Simulation summary

Task: estimate the MACE-MPA-0+D3(BJ) (machine-learned potential) result for zinc-blende GaN (space group F-43m) (+1.5% uniaxial strain along [111]).
Answer: V/N 11.5 Å^3/atom
In the lab, unstrained GaN (P63mc) shows a volume of 11.52 Å³/atom (diffraction).

Task: estimate the DFT-PBE result for A-type La2O3 (uniaxial strain ε = -1% along [0001]).
Answer: mean ε_trans 0.251 %

Q: What does DFT-PBEsol give for L11 NiCu?
A: The length of lattice vector a is 2.473 Å, the lattice parameter c is 12.20 Å, the density is 9.422 g/cm3, the mean nearest-neighbour distance is 2.473 Å, the min. Ni–1NN distance is 2.473 Å and the longest center-to-vertex distance in the Ni coordination polyhedron is 2.485 Å.

Task: estimate the PET-OMat-S (machine-learned potential) result for Sc2TlBi3 (space group P-6m2).
Answer: G_Hill 4.49 GPa, modulus of elasticity (Hill average) 12.88 GPa, single-crystal elastic constant C11 40.72 GPa, single-crystal elastic constant C12 36.55 GPa, single-crystal elastic constant C13 26.46 GPa and single-crystal elastic constant C33 40.35 GPa

Task: estimate the non-SCC DFTB (tight binding) result for SiO2 (space group Cc) (uniaxial strain ε = -1.5% along [100]).
Answer: E_strained − E_unstrained 0.439 meV per atom and σ (uniaxial, tension positive) -0.683 GPa

Task: estimate the WC result for MnPtSb (space group F-43m).
Answer: magnetic moment per atom 1.34 μB/atom
When it is measured, the net moment is 1.37 μB/atom (at 2 K, by SQUID magnetometry, on a single crystal).

Q: What does CHGNet 0.3.0 (machine-learned potential) give for Be12Ta (space group I4/mmm) ((100)-plane biaxial strain: +1.5%)?
A: The V/N is 8.8 Å^3/atom.

Task: estimate the SevenNet-l3i5 (machine-learned potential) result for GeSi3 (space group Cm) (+0.5% uniaxial strain along [100]).
Answer: V/N 21.2 Å^3/atom

Task: estimate the DFT (r2SCAN) result for WTeO6 (space group P4/mmm) (at 5 GPa).
Answer: V/N 13.2 Å^3/atom

Task: estimate the DFT-PBEsol result for NbZrC2 (space group P4/mmm).
Answer: density 7.352 g/cm3, mean nearest-neighbour distance 2.265 Å, length of lattice vector a 3.222 Å, lattice parameter c 4.530 Å and mean distance between the niobium site and the 6 closest atoms 2.274 Å

Q: What does PET-MAD-S 1.6 (machine-learned potential) give for Hf4TiN5 (space group I4/mmm)?
A: The V/N is 11.3 Å^3/atom.

Q: What does DFT-PBE give for ScTaO4 (space group Cmc21) (+0.8% biaxial strain in the (100) plane)?
A: The E_strained − E_unstrained is 0.803 meV per atom and the ⟨σ∥⟩ (tension positive) is 1.639 GPa.

Task: estimate the PBEsol+SOC result for Cu (space group Fm-3m).
Answer: average DOS within approximately ±0.2 eV of the Fermi level 0.296 states/eV per atom and Fermi velocity averaged over the Fermi surface 10.96 10⁵ m/s

Q: What does PET-MAD-S 1.6 (machine-learned potential) give for SiGe (space group P6_3/mmc)?
A: The V/N is 17.7 Å^3/atom.

Q: What does rigid-ion Morse (force field) give for rock salt MgO ((111)-plane biaxial strain: +1.6%)?
A: The E_strained − E_unstrained is 5.031 meV per atom and the ⟨σ∥⟩ (tension positive) is 5.149 GPa.

Q: What does DFT-PBEsol give for Al2Se3 (space group P6_1)?
A: The formation energy from the elements is -0.81 eV/atom.
In the lab, Al2Se3 (monoclinic, Cc) shows a formation enthalpy of -566.9 kJ/mol (298.15 K).